First-principles data

[SCAN] PtIr2PdGe2Si2 (No. 6) (remark: doubtful: it includes the strain energy of another functional's geometry): ΔE_f = -0.6 eV/atom
[GGA-PBEsol] HfZr2TiO8 (No. 21): ΔE_f = -3.4 eV/atom
[MACE-MPA-0 (machine-learned potential)] BaSc2ZrO6 (Pmc21): ΔE_f = -3.4 eV/atom
[GGA-PBE] YSc4AlIn2N8 (No. 6) (remark: doubtful: it includes the strain energy of another functional's geometry): ΔE_f = -1.2 eV/atom
[SevenNet-l3i5 (machine-learned potential)] Ta2Nb4HgSn (No. 6): ΔE_f = 0.0 eV/atom
[rev-vdW-DF2] Bi3SbS2TeSe3 (No. 8): ΔE_f = -0.4 eV/atom
[DFT-LDA] LaYAl2O6 (No. 155): ΔE_f = -3.8 eV/atom
[vdW-DF-cx] rhodium germanide (No. 62) (remark: doubtful: it includes the strain energy of another functional's geometry): ΔE_f = -0.5 eV/atom; vs expt.: formation enthalpy = -113.8 kJ/mol (direct synthesis calorimetry)
[DFT-LDA] MgSnZn4O6 (No. 8): ΔE_f = -1.9 eV/atom
[MACE-MPA-0 (machine-learned potential)] ScInO3 (No. 148): ΔE_f = -2.7 eV/atom
[optB88-vdW] Ti2HfCN2 (No. 44) (remark: doubtful: it includes the strain energy of another functional's geometry): ΔE_f = -1.7 eV/atom
[GGA-PBE] Ga4SbP3 (No. 215): ΔE_f = -0.3 eV/atom
[GGA-PBEsol] WMoO4 (No. 65): ΔE_f = -2.0 eV/atom
[GGA-PBE] V4Co2Ni2Si3Ge (Fmm2): ΔE_f = -0.4 eV/atom
[MACE-MPA-0 (machine-learned potential)] Ni12Al2BiSb (No. 42): ΔE_f = -0.2 eV/atom
[GGA-PBEsol] yttrium indium oxide (No. 155): ΔE_f = -2.6 eV/atom
[PBEsol+D3(BJ)] Bi4AsTe3SeBr (No. 8): ΔE_f = -0.3 eV/atom
[DFT-LDA] CdHgSe2 (No. 156) (remark: doubtful: it includes the strain energy of another functional's geometry): ΔE_f = -0.3 eV/atom
[AM05] Ni2Pt4Si3 (Amm2): ΔE_f = -0.6 eV/atom
[GGA-PBE] Ni7Si4 (No. 187): ΔE_f = -0.5 eV/atom
[DFT-LDA] Sn7Si (No. 121): ΔE_f = 0.1 eV/atom
[MACE-MPA-0 (machine-learned potential)] InGa2N3 (No. 8): ΔE_f = -0.3 eV/atom
[PET-OMat-S (machine-learned potential)] Zr4NiPd3Sn4 (No. 215): ΔE_f = -0.8 eV/atom
[GGA-PBEsol] ThCr2Si2-type BaRh2As2 (I4/mmm): ΔE_f = -0.8 eV/atom
[PET-OMAD-S (machine-learned potential)] Pd3AgCu2Sn2 (No. 6): ΔE_f = -0.3 eV/atom
[GGA-PBE] Li4Sc2TaNbS8 (No. 12): ΔE_f = -1.4 eV/atom
[r2SCAN meta-GGA] Al2In3P3Sb2 (No. 8): ΔE_f = -0.4 eV/atom
[GGA-PBEsol] CrMo3FeCoB4 (No. 6) (remark: doubtful: it includes the strain energy of another functional's geometry): ΔE_f = -0.5 eV/atom
[RPBE] Mg2GeZnO4 (P2/m) (remark: doubtful: it includes the strain energy of another functional's geometry): ΔE_f = -1.6 eV/atom
[GGA-PBE] AlIn2GaO6 (R3) (remark: doubtful: it includes the strain energy of another functional's geometry): ΔE_f = -1.9 eV/atom
[revPBE+D3(BJ)] Ga2NAs (No. 160) (remark: doubtful: it includes the strain energy of another functional's geometry): ΔE_f = 0.0 eV/atom
[SevenNet-0 (machine-learned potential)] Ba3SiO5 (I4/mcm): ΔE_f = -2.9 eV/atom